Compound	Symmetry	Case	Method	Atomic volume [Å^3/atom]	measured
gallium mononitride	-	-1.5% (0001) biaxial strain	GFN1-xTB (tight binding)	12.7	unstrained GaN (P63mc): volume = 11.52 Å³/atom (diffraction)
iridium	-	-	LDA	13.8	volume = 14.15 Å³/atom (diffraction)
B1 calcium monoselenide	-	-	PBE+D3	25.9	-
MoPt	Pmma	-	PBE	15.4	-
rhombohedral ZrVC2 (zirconium vanadium carbide)	R-3m, no. 166	-	PBEsol	10.6	-
akimotoite (magnesium metasilicate)	-	at a pressure of 12 GPa	PET-OMAD-S (machine-learned potential)	8.4	MgSiO3 (R-3) at ambient pressure: volume = 8.75 Å³/atom (diffraction)
tetragonal Ni-Ru-Al compound NiRuAl2	P4/mmm, no. 123	-	LDA	12.2	-
NiSi2	Fm-3m	-	PBEsol	13.0	volume = 13.17 Å³/atom (diffraction)
inverse perovskite CInTi3	-	-	PBEsol	14.8	-
tetragonal In2GaAlSb4 (indium gallium aluminum antimonide)	P-42m, no. 111	-	r²SCAN+rVV10	31.7	-
tetragonal Hf-Au compound Hf2Au	I4/mmm, no. 139	-	r2SCAN	20.3	volume = 20.19 Å³/atom (diffraction)
cubic Nb3Sb (niobium antimonide)	Pm-3n, no. 223	at a pressure of 3 GPa	WC	17.7	Nb3Sb (Pm-3n) at ambient pressure: volume = 18.24 Å³/atom (diffraction)
ZnPt	P-6m2	-	PBEsol	14.3	ZnPt (P4/mmm): volume = 14.40 Å³/atom (diffraction)
trigonal CHfNW	P3m1, no. 156	-	r2SCAN	11.2	-
tetragonal RuCoSi2 (ruthenium cobalt silicide)	P4/mmm, no. 123	-	LDA	11.2	-
Cu2O	Pn-3m	-	PBEsol	12.6	volume = 12.96 Å³/atom (diffraction)
trigonal TiWC (titanium tungsten carbide)	P3m1, no. 156	-	PBE	12.6	-
rhombohedral AlBP2	R3m, no. 160	uniaxial strain ε = -2% along [11-20]	LDA	15.5	-
rock salt calcium monotelluride	-	-	PBEsol	31.1	volume = 31.93 Å³/atom (diffraction)
hexagonal Al-Ti compound AlTi	P63/mmc, no. 194	-	PBE	16.8	-
tetragonal Sc2GaN3 (scandium gallium nitride)	I4/mmm, no. 139	-	PBEsol	10.7	-
trigonal MgBe2N2 (magnesium beryllium nitride)	P-3m1, no. 164	uniaxial strain ε = +1% along [0001]	PBEsol	7.7	unstrained MgBe2N2 (P-3m1): volume = 7.70 Å³/atom (diffraction)
hexagonal lithium borocarbide	P63/mmc, no. 194	at a pressure of 3 GPa	PBEsol	7.4	-
cubic Al3GaP4 (aluminum gallium phosphide)	P-43m, no. 215	-	PBEsol	20.4	-